{"formula": "LiBa2IrO6", "sg": "Fm-3m", "xc": "DFT-r2SCAN", "largest atomic magnetic moment [Bohr magnetons]": 0.69, "magnetic polarization J [T]": 0.00, "energy of the lowest non-ferromagnetic order relative to the ferromagnetic state [meV per magnetic atom]": -22}
{"formula": "(0001) Sn4GaI6Br3Cl4 surface", "sg": "#147", "xc": "r2SCAN+rVV10", "depth of the valence band maximum below the vacuum level in semilocal DFT [eV]": 7.81, "electron affinity χ from a semilocal functional [eV]": 5.83}
{"formula": "MnGd15Ca8O32", "sg": "#12", "xc": "DFT-r2SCAN", "K_0 [GPa]": 113}
{"formula": "GaAl2RhO6", "sg": "R3", "xc": "DFT-HSE06", "calculated band-gap energy [eV]": 4.3}
{"formula": "Sr2MgPt2", "sg": "Immm", "case": "(001) surface", "xc": "DFT-r2SCAN", "WF [eV]": 2.4}
{"formula": "CaH2", "sg": "Fm-3m", "xc": "DFT-r2SCAN", "K_0 [GPa]": 46}
{"formula": "(001) Pd7Ni6W5 surface", "sg": "#47", "case": "NM calculation", "xc": "DFT-r2SCAN", "surface energy [J m⁻²]": 1.9}
{"formula": "(001) NbCaO3 surface", "sg": "#62", "xc": "DFT-r2SCAN", "surface energy [J m⁻²]": 1.4}
{"formula": "(XeF2)(TeF6)", "sg": "R-3", "xc": "r2SCAN+rVV10", "magnetic moment per atom [μ_B/atom]": 0.0}
{"formula": "BiMnSbSeS3", "sg": "Cmc21", "xc": "r2SCAN+rVV10", "theoretical density [g/cc]": 5.52, "E_compound − E_competing phases [meV/atom]": 16, "atomisation energy per atom [eV/atom]": 3.53}
{"formula": "NiSe (nickel selenide)", "sg": "#63", "observed": "NiSe (P63/mmc): volume 15.51 Å³/atom (diffraction)", "xc": "DFT-r2SCAN", "V/N [Å³ per atom]": 16}
{"formula": "Ta2Al2Li2O9", "sg": "#165", "xc": "DFT-r2SCAN", "ΔH_f [eV/atom]": -3.0}